Simulation summary

When monoclinic SnSiO4 (space group No. 4) (-0.8% isotropic strain within the (100) plane) is calculated with DFT-PBE, the lattice constant a is 7.642 Å, the lattice constant b is 7.526 Å, the lattice constant c is 7.536 Å, the density is 3.230 g/cm³, the mean distance to the nearest neighbour is 1.743 Å and the shortest distance from Si to its first shell of neighbours is 1.626 Å. We ran PET-OMat-S+D3(BJ) (machine-learned potential) on demicheleite-(Br) (BiSBr) (space group Pnma) (+1.5% biaxial strain in the (100) plane) and found that its volume is 27.3 Å³/atom. As measured, unstrained BiSBr (Pnma) has a volume of 26.00 Å³/atom (diffraction).